Calculated properties

With r²SCAN, we obtain for AlBaHfIr (space group F-43m, No. 216) (remark: doubtful) a density ρ of 10.91 g cm⁻³.
With r²SCAN, we obtain for Ga2Pd2ScY (space group P-3m1, No. 164) a density ρ of 7.223 g cm⁻³, a mean nearest-neighbour distance of 2.713 Å, a cell parameter a of 4.413 Å, a unit cell dimension c of 6.627 Å and an average nearest-neighbor distance at the 3-coordinate Pd site of 2.548 Å.
Calculations on As2Ba2CuNi (space group P-6m2, No. 187) with r²SCAN yield a density ρ of 6.171 g cm⁻³, a mean nearest-neighbour distance of 2.751 Å, a cell parameter a of 4.224 Å, a unit cell dimension c of 9.521 Å and an average nearest-neighbor distance at the 3-coordinate Cu site of 2.439 Å.
With r²SCAN, we obtain for BaLiN (space group Pnma, No. 62) a density ρ of 4.733 g cm⁻³, a mean nearest-neighbour distance of 2.279 Å and a cell parameter a of 10.12 Å.
Calculations on Li4HgP2 (space group R-3m) with r²SCAN yield a density ρ of 3.643 g cm⁻³, a mean nearest-neighbour distance of 2.483 Å, a cell parameter a of 4.346 Å, a unit cell dimension c of 24.28 Å and a mean radius of the first coordination shell around the lithium site of 2.813 Å.
With r²SCAN, we obtain for MgWF6 (space group Fm-3m) a density ρ of 4.399 g cm⁻³, a mean nearest-neighbour distance of 1.963 Å, a cell parameter a of 7.864 Å and an average nearest-neighbor distance at the 6-coordinate Mg site of 1.970 Å.
Calculations on CaHf2Pt3 (space group P4/mmm, No. 123) with r²SCAN yield a density ρ of 13.82 g cm⁻³, a mean nearest-neighbour distance of 2.847 Å, a cell parameter a of 3.371 Å, a unit cell dimension c of 10.39 Å and an average nearest-neighbor distance at the 8-coordinate Hf site of 2.821 Å.
Calculations on AuSi3Sr (space group I4mm, No. 107) with r²SCAN yield a density ρ of 6.318 g cm⁻³, a mean nearest-neighbour distance of 2.672 Å, a cell parameter a of 4.408 Å, a unit cell dimension c of 9.977 Å and a mean radius of the first coordination shell around the silicon site of 2.527 Å. In the lab, it shows a = 4.409, c = 9.947 Å.
With rVV10, we obtain for AsCLiO (space group Cmcm, No. 63) a density ρ of 2.501 g cm⁻³, a mean nearest-neighbour distance of 1.552 Å, a cell parameter a of 4.412 Å, a unit-cell edge length b of 10.67 Å, a unit cell dimension c of 6.197 Å and an average nearest-neighbor distance at the 2-coordinate Li site of 2.036 Å.
Calculations on Ba4BiCl5 (space group Immm, No. 71) with r²SCAN yield a density ρ of 4.014 g cm⁻³, a mean nearest-neighbour distance of 3.192 Å, a cell parameter a of 4.953 Å, a unit-cell edge length b of 8.830 Å, a unit cell dimension c of 17.70 Å and an average nearest-neighbor distance at the 6-coordinate Bi site of 3.423 Å.
Calculations on RbAuC2 (space group P42/mmc) with HSE yield a density ρ of 4.531 g cm⁻³, a mean nearest-neighbour distance of 1.957 Å, a cell parameter a of 5.177 Å and an avg. distance from Au to its 2 NNs of 1.971 Å.
With HSE, we obtain for CaO8SnSrTi2 (space group Cm, No. 8) a density ρ of 4.495 g cm⁻³, a mean nearest-neighbour distance of 2.014 Å, a cell parameter a of 11.52 Å, a unit-cell edge length b of 6.125 Å, a unit cell dimension c of 5.273 Å and a β (conventional cell) of 111.0 degrees.
With r²SCAN, we obtain for Co2Ge2La (space group I4/mmm, No. 139) a density ρ of 7.853 g cm⁻³, a mean nearest-neighbour distance of 2.506 Å and an avg. distance from Co to its 4 NNs of 2.335 Å.
Calculations on F6FrPt (space group R-3m, No. 166) with r²SCAN yield a density ρ of 5.801 g cm⁻³, a mean nearest-neighbour distance of 2.071 Å, a d_min(F–first shell) of 1.899 Å and a longest center-to-vertex distance in the F coordination polyhedron of 1.899 Å.
With r²SCAN, we obtain for CdAgCu (space group I4mm) a density ρ of 9.684 g cm⁻³, a mean nearest-neighbour distance of 2.691 Å, a cell parameter a of 3.171 Å, a unit cell dimension c of 9.680 Å and an average nearest-neighbor distance at the 12-coordinate Cd site of 2.918 Å.
Calculations on Mo3SSe5 (space group P3m1, No. 156) with rVV10 yield a density ρ of 6.367 g cm⁻³, a mean nearest-neighbour distance of 2.557 Å, a cell parameter a of 3.337 Å, a unit cell dimension c of 19.33 Å and an average nearest-neighbor distance at the 6-coordinate Mo site of 2.566 Å.
Calculations on MgHfAg2 (space group Fm-3m) with r²SCAN yield a density ρ of 9.407 g cm⁻³, a mean nearest-neighbour distance of 2.884 Å, a cell parameter a of 6.661 Å and an average nearest-neighbor distance at the 8-coordinate Ag site of 2.884 Å.
Calculations on PdPtTe2 (space group Pmmm, No. 47) with r²SCAN yield a density ρ of 8.614 g cm⁻³, a mean nearest-neighbour distance of 2.609 Å, a cell parameter a of 3.964 Å, a unit-cell edge length b of 3.990 Å, a unit cell dimension c of 6.786 Å and an average nearest-neighbor distance at the 4-coordinate Te site of 2.614 Å.
With r²SCAN, we obtain for CaO (space group P6_3mc, No. 186) a density ρ of 2.640 g cm⁻³, a mean nearest-neighbour distance of 2.249 Å, a cell parameter a of 3.733 Å, a unit cell dimension c of 11.69 Å and a mean radius of the first coordination shell around the calcium site of 2.402 Å. Experiment gives CaO (Fm-3m) a density of 3.32 g/cm³ (theoretical density).
With GGA-PBEsol, we obtain for V9TiRe2 (space group Cmmm) a density ρ of 9.111 g cm⁻³, a mean nearest-neighbour distance of 2.559 Å, a cell parameter a of 4.258 Å, a unit-cell edge length b of 12.64 Å, a unit cell dimension c of 5.950 Å and an avg. distance from Re to its 8 NNs of 2.599 Å.
With r²SCAN+D3(BJ), we obtain for Ga2In2S2SeTe (space group Cm, No. 8) a density ρ of 4.939 g cm⁻³, a mean nearest-neighbour distance of 2.456 Å, a cell parameter a of 16.51 Å, a unit-cell edge length b of 3.897 Å, a unit cell dimension c of 6.741 Å and a β (conventional cell) of 97.23 degrees.
With r²SCAN, we obtain for CdN2Si (space group I-42d, No. 122) a density ρ of 5.947 g cm⁻³, a mean nearest-neighbour distance of 1.880 Å, a cell parameter a of 4.801 Å, a unit cell dimension c of 8.164 Å and an average nearest-neighbor distance at the 4-coordinate N site of 2.013 Å.
With r²SCAN, we obtain for Al3InN4 (space group R3m, No. 160) a density ρ of 4.490 g cm⁻³, a mean nearest-neighbour distance of 1.908 Å, a cell parameter a of 3.191 Å, a unit cell dimension c of 31.68 Å and an average nearest-neighbor distance at the 4-coordinate N site of 1.967 Å.
With r²SCAN, we obtain for Mo2NbTa2W (space group Cmmm, No. 65) a density ρ of 13.77 g cm⁻³, a mean nearest-neighbour distance of 2.782 Å, a cell parameter a of 4.556 Å, a unit-cell edge length b of 13.66 Å, a unit cell dimension c of 3.219 Å and an average nearest-neighbor distance at the 14-coordinate Mo site of 2.973 Å.